{"compound": "monoclinic Ta4Ru5Ag", "space_group": "C2/m", "method": "PET-MAD-S 1.6 (machine-learned potential)", "softest optical mode frequency at q = 0 (negative if unstable) [cm^-1]": 74.77}
{"compound": "orthorhombic PdCoNi4", "space_group": "Pmmm", "method": "SCAN+rVV10", "N(E) within ~0.2 eV of EF [states/eV per atom]": 0.979, "degree of spin polarisation around EF [%]": -71.31, "maximum site-projected spin moment [μB]": 2.009}
{"compound": "orthorhombic MgHfTiO5", "space_group": "Cmc21", "system": "+1.6% (001) biaxial strain", "method": "HSE06+BSE", "binding energy of the first direct exciton [eV]": 1.107, "lowest bright exciton energy [eV]": 3.812, "n at 589 nm including e–h interaction": 2.125}
{"compound": "monoclinic Mn5Fe", "space_group": "Cm", "system": "+1.6% (100) biaxial strain", "method": "r²SCAN", "volume per atom [A^3/atom]": 10}
{"compound": "tetragonal CaCoAuSi2", "space_group": "I-4m2", "method": "r²SCAN", "formation energy [eV per atom]": -0.5}
{"compound": "rhombohedral Li5HF4", "space_group": "R-3m", "system": "+4.5% (0001) biaxial strain", "method": "mBJ", "computed lowest direct bandgap [eV]": 9.098}
{"compound": "Ca3GeO5", "space_group": "P-43m", "system": "-1% biaxial strain in the (001) plane", "method": "HSE06", "computed E_gap [eV]": 4.1}
{"compound": "trigonal NbW2MoTe8", "space_group": "P3m1", "method": "rVV10", "softest optical mode frequency at q = 0 (negative if unstable) [cm^-1]": 14.96}
{"compound": "cubic BaIn3", "space_group": "Pm-3m", "method": "r²SCAN", "softest optical mode frequency at q = 0 (negative if unstable) [cm^-1]": 24.64}
{"compound": "rhombohedral H4MnAs3NS6", "space_group": "R3", "system": "+1.5% (0001) biaxial strain", "method": "PBEsol", "maximum site-projected spin moment [μB]": 4.183, "total energy per atom referenced to zero strain [meV per atom]": 1.714, "average in-plane normal stress (+ tensile, − compressive) [GPa]": 1.042}
{"compound": "tetragonal Au4CuBi4", "space_group": "I-42m", "method": "optB88-vdW", "N(E) within ~0.2 eV of EF [states/eV per atom]": 0.469}
{"compound": "tetragonal URu2Si2", "space_group": "I4/mmm", "method": "OFR2", "remark": "not the ground state; doubtful", "volume per atom [A^3/atom]": 16, "expt.": "volume = 16.32 Å³/atom (diffraction)"}
{"compound": "orthorhombic Cs2Rb2TeSe", "space_group": "Imma", "method": "PBEsol", "computed E_gap [eV]": 1.8}
{"compound": "rhombohedral NaSbTe2", "space_group": "R3m", "method": "PBEsol", "ρ [g/cm^3]": 5.285, "mean nearest-neighbour (NN) spacing [Å]": 3.107, "a-axis length [Å]": 4.328, "cell parameter along the c axis [Å]": 23.24, "average distance from the Na site to its 6 nearest neighbors [Å]": 3.270, "expt.": "NaSbTe2 (cubic, Fm-3m): density = 5.24 g/cm³ (calculated from lattice parameters; quenched, metastable)"}
{"compound": "tetragonal ZrPd5Ga", "space_group": "P4/mmm", "system": "-2% [001] uniaxial strain", "method": "HSE06", "computed E_gap [eV]": 0.0}
{"compound": "Pb2PtO2F2", "space_group": "I4/mmm", "method": "r²SCAN", "formation energy [eV per atom]": -1.5}